| Formula | Symmetry | Case | Theory | Remark | Result | observed |
|---|---|---|---|---|---|---|
| Ba2Au6MgTl5 | Pm | - | AM05 | doubtful: it includes the strain energy of another functional's geometry | formation enthalpy -0.3 eV/atom | - |
| cyclooctasulfur monoxide | Pca2_1 | at a pressure of 8 GPa | r2SCAN+D3(BJ) | - | mean atomic volume 18 Å³ per atom | S8O (Pca21) at ambient pressure: volume = 23.66 Å³/atom (diffraction) |
| CrPd12Zn3 | P4/mmm | - | HSE06 hybrid DFT | - | D(E) averaged from about 0.4 eV below to about 0.4 eV above EF 0.566 states/eV per atom; spin polarization near EF 34.31 %; maximum atom-resolved spin moment 3.431 μB | - |
| Ti2VIr2CoAl2 | I222 | - | DFT (PBEsol) | - | mean atomic volume 14 Å³ per atom | - |
| NaMgSb | P4/nmm | +2% [110] uniaxial strain | DFT (PBEsol) | - | mean atomic volume 27 Å³ per atom | unstrained NaMgSb (P4/nmm): volume = 27.57 Å³/atom (diffraction) |
| InAl5P2As4 | P3m1 | at a pressure of 1 GPa | MS1 | - | mean atomic volume 23 Å³ per atom | - |
| Mg4Pt2Ag | R-3m | -2.4% isotropic strain within the (0001) plane | r2SCAN meta-GGA | - | length of lattice vector a 4.403 Å; c 21.91 Å; ρ 8.060 g cm⁻³; mean nearest-neighbour distance 2.663 Å; min. Mg–1NN distance 2.619 Å; maximum distance from Mg to its first-shell neighbors 3.369 Å | - |
| Mn4SnSe8 | R-3m | spins ferromagnetic | HSE06 hybrid DFT | - | maximum atom-resolved spin moment 4.228 μB | - |
| CsAlAsH | P3m1 | under biaxial strain of +2.4% in the (0001) plane, other dimensions fixed | evGW@r2SCAN | - | calculated energy gap 3.2 eV | - |
| ScZr4TiSi4 | P4/m | - | r2SCAN meta-GGA | - | calculated energy gap 0.0 eV | - |
| RuNiCo4 | C2/m | - | PBEsol+DMFT | - | largest paramagnetic-state d-shell local moment at long times 1.105 μB; maximum instantaneous local moment of a d shell 1.747 μB; quasiparticle mass enhancement 2.573 | - |
| MgLa2Co2 | Cmmm | in the ferromagnetic phase | DFT (PBEsol) | - | length of lattice vector a 3.927 Å; lattice constant b 14.39 Å; c 4.038 Å; ρ 6.114 g cm⁻³; mean nearest-neighbour distance 2.681 Å | - |